[vdW-DF-cx] MgCuO₂ [P4/mmm]: volume = 10 Å3/atom
[PBEsol] Cd₃Se₂Te [P3m1], +2.25% strain applied along the [0001] axis: volume = 30 Å3/atom
[PBEsol] MgCdMn₂O₄ [Pm]: volume = 13 Å3/atom
[MACE-MPA-0 (machine-learned potential)] Ba3Zr3In2C2 [P-4m2]: volume = 27 Å3/atom
[PET-MAD-S 1.6 (machine-learned potential)] Cd₃HgZn₂Te₆ [P3m1]: volume = 33 Å3/atom
[LDA] tiemannite (HgSe), -0.75% isotropic strain within the (001) plane: volume = 28 Å3/atom; vs lab value: unstrained HgSe (F-43m): volume 28.07 Å³/atom (diffraction)
[r2SCAN] Zn₃P₂ [Ia-3]: volume = 18 Å3/atom; vs lab value: Zn3P2 (P42/nmc): volume 18.59 Å³/atom (diffraction)
[PET-OMAD-S (machine-learned potential)] In3AlGa2P3As3 [P31m]: volume = 24 Å3/atom
[PBE] IrPt₂ [Immm]: volume = 15 Å3/atom
[PBEsol] Ba2TiSnO6 [P4/mmm]: volume = 13 Å3/atom
[PBE] ordered FeGe₀.₂₅Si₀.₇₅ [R3], -1% isotropic strain within the (0001) plane: volume = 11 Å3/atom
[MACE-MPA-0 (machine-learned potential)] HfSnO4 [R-3m]: volume = 11 Å3/atom
[PBE+D3] berndtite (SnS₂) [P-3m1], -3.6% strain applied along the [1-100] axis: volume = 23 Å3/atom
[PBE] CoNi₃GeSi₃ [Pm]: volume = 12 Å3/atom
[LDA] RbLiO₈Br₂ [R3m]: volume = 20 Å3/atom
[PBE] AgCu5I6 [Pm], +1.5% uniaxial strain along [010]: volume = 29 Å3/atom
[PBEsol] TiO₂ [P4₂/nmc], P = 7.5 GPa: volume = 9 Å3/atom; vs lab value: TiO2 (P42/mnm) at ambient pressure: volume 10.41 Å³/atom (diffraction)
[PBEsol] ScFeBC [P4mm]: volume = 11 Å3/atom
[GFN1-xTB (tight binding)] W₂MoS₉ [Cmmm], P = 2 GPa: volume = 27 Å3/atom
[PBE] Pb₂HgS₂Se [P3m1]: volume = 27 Å3/atom
[LDA] AlN, +0.75% isotropic strain within the (0001) plane: volume = 10 Å3/atom; vs lab value: unstrained AlN (P63mc): volume 10.43 Å³/atom (diffraction)
[PBEsol] SrTaNO₂ [Pmm2]: volume = 13 Å3/atom
[PBEsol] ordered GeS₀.₃₇₅Se₀.₆₂₅ [P2/m]: volume = 21 Å3/atom
[r2SCAN+rVV10] Ga5InN6 [P3m1], +0.5% biaxial strain in the (0001) plane: volume = 12 Å3/atom
[LDA] Au [Im-3m]: volume = 17 Å3/atom; vs lab value: Au (Fm-3m): volume 16.88 Å³/atom (293 K, diffraction)
[rigid-ion Morse (force field)] Mg2Zn3O5 [Cm], -1.2% biaxial strain in the (001) plane: volume = 12 Å3/atom
[PBE+D3(BJ)] WNb₃Se₇Te [P3m1], +1.5% isotropic strain within the (0001) plane: volume = 22 Å3/atom
[PBEsol] CrVO₃ [R3c], +1% isotropic strain within the (0001) plane: volume = 9 Å3/atom
[PET-OMat-S (machine-learned potential)] GeSi3 [P3m1], -1.2% biaxial strain in the (0001) plane: volume = 21 Å3/atom
[PBEsol] Li2Ga5 [P4/mbm]: volume = 16 Å3/atom
[PET-OMAD-S (machine-learned potential)] TaNbN [P3m1], +0.5% strain applied along the [0001] axis: volume = 13 Å3/atom
[PBE] NiCo₂SiGe [P-6m2], +3% isotropic strain within the (0001) plane: volume = 13 Å3/atom